Task: estimate the hybrid DFT (HSE06) result for orthorhombic CoPd3PtNi4 [No. 42].
Answer: magnetic moment 0.82 μB/atom

Q: What does PET-OMat-S (machine-learned potential) give for tetragonal Hf2CrN3 [No. 139]?
A: The elastic constant C44 is 96.11 GPa, the Poisson's ratio (Hill average) is 0.268, the longitudinal speed of sound in a polycrystal is 6.010 km/s, the transverse speed of sound in a polycrystal is 3.384 km/s and the elastic Debye temperature is 504.6 K.

Task: estimate the DFT-PBEsol result for W_Nb in monoclinic NbAsTe [No. 12] (1 in every 10 substituted).
Answer: density of states within about 0.4 eV of the Fermi level 0.675 states/eV per atom

Q: What does DFT (r2SCAN) give for a (10-10)-oriented hexagonal HfNiAl surface [No. 189] (film thickness 5.9 Å)?
A: The work function is 3.96 eV.

Task: estimate the EAM (force field) result for orthorhombic Ti3PdAl2 [No. 65] (remark: doubtful: it relaxed to a cell whose proportions differ from the given one's by over 8%; without LO-TO splitting).
Answer: highest zone-center phonon 286 cm-1

Q: What does SevenNet-0 (machine-learned potential) give for tetragonal Ca4Mg4SiGe3 [No. 107]?
A: The transverse speed of sound in a polycrystal is 2.405 km/s and the elastic Debye temperature is 279.8 K.

Q: What does DFT (r2SCAN) give for a (001)-oriented orthorhombic TlO4Cl surface [No. 62] (film thickness 11.2 Å)?
A: The ionization potential is 7.68 eV.

Task: estimate the HISS result for La4InCl5 [P-1].
Answer: density of states within about 0.4 eV of the Fermi level 0.358 states/eV per atom

Task: estimate the DFT (r2SCAN) result for Au_Ge in stannite-type Cu2ZnGeS4 (1 in every 4 substituted).
Answer: lattice constant a 5.320 Å, lattice constant c 10.57 Å, mean distance from the doped site to its 4 nearest neighbours 2.402 Å and change in volume per atom 0.952 %

Q: What does DFT-PBEsol give for Cu_Ni in monoclinic Co2Pd3Ni [No. 8] (1 in every 6 substituted)?
A: The substitution energy is 0.06 eV.

Q: What does rVV10 give for Sb_S (site 1 of 3) in trigonal In5Ga3Se5S3 [No. 156] (1 in every 9 substituted) (remark: doubtful)?
A: The net spin moment of the cell is 0.106 μB and the largest spin moment on one atom is 0.023 μB.

Q: What does DFT-PBEsol give for tetragonal NaGaSe2 [No. 122]?
A: The highest zone-centre vibration of the computed cell is 260.5 cm⁻¹, the shear modulus (Hill average) is 8.82 GPa, the Young's modulus (Hill average) is 23.98 GPa, the Poisson's ratio (Hill average) is 0.359, the longitudinal speed of sound in a polycrystal is 3.182 km/s and the transverse speed of sound in a polycrystal is 1.492 km/s.

Task: estimate the DFT (r2SCAN) result for rhombohedral Ge [No. 166].
Answer: volume 19.2 Å³/atom
Experiment gives Ge (Fd-3m) a volume of 22.63 Å³/atom (298 K, diffraction).

Q: What does DFT (LDA) give for I substituting for Se (site 3 of 4) in Mo3ReS4Se4 [P3m1] (1 in 12) (remark: doubtful: it includes the strain energy of another functional's geometry)?
A: The substitution energy is 1.30 eV.

Q: What does DFT (LDA) give for rhombohedral CdAt2 [No. 166] (remark: doubtful)?
A: The hole mass (harmonic mean over directions) is 0.748 m_e.

Task: estimate the DFT-PBEsol result for neutral v_La in tetragonal BaLaMn2S5 [No. 123] (36-atom supercell, referenced to the pure elements) (remark: not the ground state).
Answer: formation energy 6.78 eV